Calculations on the NiFe (001) surface (space group I41/amd) (12.4 Å film) with PBEsol+SOC yield a largest atomic spin magnetic moment of 3.010 Bohr magnetons and a magnitude of the largest atomic orbital magnetic moment of 0.077 Bohr magnetons.

Calculations on tin-site niobium (Nb_Sn) in Sr2SnO4 (space group Cmce) (1 in 4) with r2SCAN (remark: doubtful) yield a largest atomic spin magnetic moment of 0.535 Bohr magnetons.

With AK13, we obtain for Cu2SO5 (space group C2/m) a largest atomic spin magnetic moment of 0.685 Bohr magnetons. In the lab, Cu2SO5 (C2/m) shows an ordered moment of 0.86 μB (monoclinic dolerophanite, for Cu, 1.5 K, neutron powder diffraction).

Calculations on a (11-20) film of V3PO7 (about 8 Å thick (on the ordered crystal's own axes)) with HSE06 yield a largest atomic spin magnetic moment of 1.635 Bohr magnetons.

With HISS, we obtain for the (10-10) surface of RbNiBr3 (space group P63/mmc) (6.3 Å film) (remark: not the ground state) a largest atomic spin magnetic moment of 1.693 Bohr magnetons.

With r²SCAN+rVV10, we obtain for the (110) surface of TiVCoAl (space group F-43m) (4.2 Å film) a largest atomic spin magnetic moment of 2.466 Bohr magnetons.

With PBEsol, we obtain for magnesium-site tantalum (Ta_Mg) in pseudobrookite-type MgTi2O5 (1 in 6) a largest atomic spin magnetic moment of 0.242 Bohr magnetons.

With LDA, we obtain for CaMn2As2 (space group P-3m1) a largest atomic spin magnetic moment of 4.211 Bohr magnetons.